Simulation summary

- CsIO3 (space group R3m): PBEsol volume 19.6 Å³ per atom [measured: volume = 20.37 Å³/atom (296 K, diffraction)]
- BaLaNiPO6 (space group Cm, No. 8): PBEsol volume 11.1 Å³ per atom
- V2GaC (space group P6_3/mmc, No. 194), ε_biax = +2.4% in the (10-10) plane: MACE-MPA-0 (machine-learned potential) volume 12.3 Å³ per atom
- SrMnBi2 (space group I-4m2), at 6 GPa: r2SCANh volume 27.1 Å³ per atom [measured: SrMnBi2 (I4/mmm) at ambient pressure: volume = 30.32 Å³/atom (diffraction)]
- Co2Cu4Al (space group C2/m, No. 12): PBEsol volume 11.3 Å³ per atom
- K2SrPbSi2O7 (space group P3, No. 143): PBEsol volume 16.8 Å³ per atom
- In4AlAsSb4 (space group R3m, No. 160): vdW-DF-cx volume 33.0 Å³ per atom
- orthorhombic cesium lead bromide, under uniaxial strain of -0.8% in the [010] direction: r2SCAN volume 38.4 Å³ per atom [measured: unstrained CsPbBr3 (Pnma): volume = 39.66 Å³/atom (293 K, diffraction)]
- CdMg5S6 (space group P3m1, No. 156): PBEsol volume 22.9 Å³ per atom
- IrCuO4 (space group I4_1md, No. 109): r2SCAN volume 10.1 Å³ per atom
- Ca2Al2Se3Te2 (space group P-3m1, No. 164): rev-vdW-DF2 volume 29.0 Å³ per atom
- Zr3TiIn2C2 (space group P3m1, No. 156): r2SCAN volume 17.6 Å³ per atom
- rock-salt gallium phosphide (space group Fm-3m, No. 225): GAM volume 17.1 Å³ per atom [measured: GaP (F-43m): volume = 20.24 Å³/atom (diffraction)]
- TiW2 (space group P63/mmc): r2SCAN volume 17.2 Å³ per atom
- LaCo2Zn2 (space group I4/mmm, No. 139): r2SCAN volume 16.7 Å³ per atom
- MnFe4Pt3 (space group Pm, No. 6), ε_biax = -2% in the (001) plane: SevenNet-0 (machine-learned potential) volume 12.7 Å³ per atom
- Sr2TaNO3 (space group Immm), -1.5% biaxial strain in the (001) plane: PBEsol volume 14.2 Å³ per atom
- In4AsSb3 (space group I-42m): HSE06 volume 33.2 Å³ per atom
- Mg4CoPd2Ag (space group R-3m, No. 166): WC (remark: not the ground state) volume 15.6 Å³ per atom
- HfZr2Pt4Sb4 (space group I-42m, No. 121): PBEsol volume 22.7 Å³ per atom
- NbPt6Sn (space group P4/mmm, No. 123): PET-OMat-S (machine-learned potential) volume 16.4 Å³ per atom
- Bi2TeO6 (space group Aea2), -0.75% biaxial strain in the (001) plane: PBEsol volume 13.4 Å³ per atom
- PbSn2ZnS4 (space group Pmm2, No. 25): LDA volume 22.3 Å³ per atom
- Ti2GaN (space group R-3m, No. 166): N12 volume 12.6 Å³ per atom